r2SCAN+D3(BJ) gives a neutral gold-on-antimony antisite defect in AuSn2Sb2 (P-1, no. 2) (30-atom supercell, referenced to the pure elements) (remark: doubtful: it includes the strain energy of another functional's geometry) a defect formation energy of -0.39 eV.
DFT-LDA gives a δ-AuSn(11-20) slab (film thickness 8.6 Å) a work function of 4.69 eV.
DFT-LDA gives a Li2ScBiS4(010) slab (C2/m, no. 12) (film thickness 5.7 Å) an ionization energy of 4.95 eV.
DFT (PBE) predicts that lanthanum lutetium oxide (LaLuO3) (Pnma, no. 62) has a volume of 14.7 Å³/atom.
DFT (PBEsol) predicts that Hf4GeSiN8 (C2/m) has a mean distance from Ge to its 4 nearest neighbours of 2.048 Å and a mean distance from Hf to its 4 nearest neighbours of 2.095 Å.
DFT (PBEsol) predicts that a neutral phosphorus-on-aluminum antisite defect in zinc-blende aluminum phosphide (calculated in a cell of 32 atoms) has a mean outward shift of the defect site's first shell of neighbours of 0.022 Å and a largest shift of a host atom of 0.022 Å.
HSE06@PBE gives a two-dimensional structure of InGaS2 (R3m, no. 160) (4 layers thick) a calculated band gap of 1.52 eV.
PET-OMAD-S (machine-learned potential) gives a neutral nitrogen vacancy (next to 4 Ta, 1 Ti and 1 W) in Ti2TaWN2 (P4mm, no. 99) (24-atom supercell, referenced to the pure elements) a defect formation energy of 2.54 eV.
optB86b-vdW predicts that the (10-10) surface of zirconium nitride (ZrN) (P6_3/mmc, no. 194) (film thickness 10.9 Å) has a density of states within about 0.2 eV of the Fermi level of 0.392 states/eV per atom.
DFT (PBEsol) gives CsPbI2Br (P4/mmm, no. 123) a volume of 45.8 Å³/atom. Experimentally, CsPbI2Br (P21/m) has a volume of 48.16 Å³/atom (295 K, diffraction).
rev-vdW-DF2 gives a two-dimensional structure of CoIrCl6 (C2, no. 5) (2 layers thick) a cleavage energy of 0.24 J/m2.
BLYP gives CsRbSnI6 (F-43m, no. 216) a calculated widest gap near the Fermi level of 2.053 eV and a calculated gap between filled and empty levels of 0.000 eV.
r2SCAN+rVV10 predicts that ScGeBiTe4 (R3m, no. 160) has a hole mass (harmonic mean over directions) of 0.340 m_e.
PBE+D3(BJ) gives HfSnS2Se2 (Pm, no. 6) a mean spacing of the layers of 5.931 Å.
DFT (PBEsol) gives Co3Fe (Pm-3m) (remark: doubtful) a mean Fermi velocity of 2.925 10⁵ m/s.
optB88-vdW gives NbMoS4 (Cm, no. 8) a calculated band gap of 0.00 eV.
DFT (PBEsol) predicts that an AgO4I(100) slab (I-42m, no. 121) (film thickness 10.4 Å) (remark: doubtful) has a calculated smallest direct gap of 0.417 eV.
DFT (PBEsol) gives a CdZnO2(11-20) slab (P3m1, no. 156) (film thickness 6.8 Å) a surface energy of 0.75 J/m2.
MS2 gives Cu2InGaW4O16 (C2, no. 5) (remark: doubtful: it includes the strain energy of another functional's geometry) an energy of mixing from CuInW2O8 and CuGaW2O8 in the C2/c structure of 6.315 meV/atom.
PET-MAD-S 1.6 (machine-learned potential) gives a neutral As-on-Ga antisite in In3Ga3PAs5 (R3) (24-atom cell, from the pure elements) a defect formation energy of 1.95 eV.
HSE06+D3(BJ) predicts that a neutral Sc interstitial in ScAl2N3 (P63mc) (48-atom cell) has a calculated widest gap near the Fermi level of 2.031 eV, a calculated gap between filled and empty levels of 0.886 eV, a net spin moment of the cell of 1 μB and a largest spin moment on one atom of 0.366 μB.
DFT (PBEsol) gives HZO (HfZrO4) (I-4m2, no. 119) an energy of formation of -3.56 eV/atom.
DFT (PBE) predicts that a fluorite-type AuGa2(111) slab (film thickness 7.2 Å) has a work function of 4.06 eV.
r2SCAN+D4 gives the (100) surface of magnesium antimonate (MgSb2O6) (P4_2/mnm, no. 136) (film thickness 9.4 Å) a calculated band gap of 2.33 eV. Experimentally, bulk MgSb2O6 (P42/mnm) has a band gap of 4.05 eV (powder, UV-vis diffuse reflectance).
DFT (PBE) predicts that B3N2As (C2/m, no. 12) has a shortest distance between two atoms of 1.437 Å.
DFT (PBEsol) predicts that a B1 yttrium nitride(001) slab (film thickness 9.7 Å) has an electron affinity of 3.07 eV.
PET-OMat-S (machine-learned potential) predicts that CoPtNi (P2/m, no. 10) has a lowest optical phonon at the zone centre (negative if imaginary) of 69.94 cm⁻¹.
optB88-vdW gives a sulfur dopant on a carbon site in HfTiCSi (Pmc2_1, no. 26) (site fraction 1/8) a density of states within about 0.4 eV of the Fermi level of 0.399 states/eV per atom.
DFT (PBEsol) predicts that a sulfur dopant on an antimony site in magnesium silver antimonide (MgAgSb) (I-4m2, no. 119) (+1.2% (001) epitaxial strain, dopant fraction 1/8) has a density of states within about 0.4 eV of the Fermi level of 0.184 states/eV per atom.
PET-OMat-S (machine-learned potential) predicts that LaFe2P2 (I4/mmm, no. 139) has a volume of 15.9 Å³/atom.
PET-OMat-S+D3(BJ) (machine-learned potential) predicts that a neutral Ti-on-Si antisite in TiSiO4 (Cmmm) (under -2% of biaxial strain in the (001) plane (on the ordered crystal's own axes), 24-atom cell, from the pure elements) has a defect formation energy of -0.69 eV.
HSE03 gives a two-dimensional structure of GeSb2Se4 (R3m, no. 160) (number of layers: 1) (remark: doubtful: the step to a band edge, which was taken from another method's bands, may not hold here) a calculated band gap of 0.22 eV.